First-principles data

When orthorhombic Ti₂SrBaO₆ [Amm2] is calculated with MACE-MPA-0 (machine-learned potential), the mean atomic volume is 12.9 Å³/atom.
We ran GGA-PBEsol on monoclinic TaLiO₃ [C2/m] and found that its mean atomic volume is 11.9 Å³/atom. In experiments on TaLiO3 (R3c), the volume is 10.56 Å³/atom (diffraction).
We ran PET-OMat-S (machine-learned potential) on NbW3 [Cmmm] and found that its mean atomic volume is 16.6 Å³/atom.
When tetragonal SnHfS₄ [I-4m2] is calculated with r²SCAN, the mean atomic volume is 25.3 Å³/atom.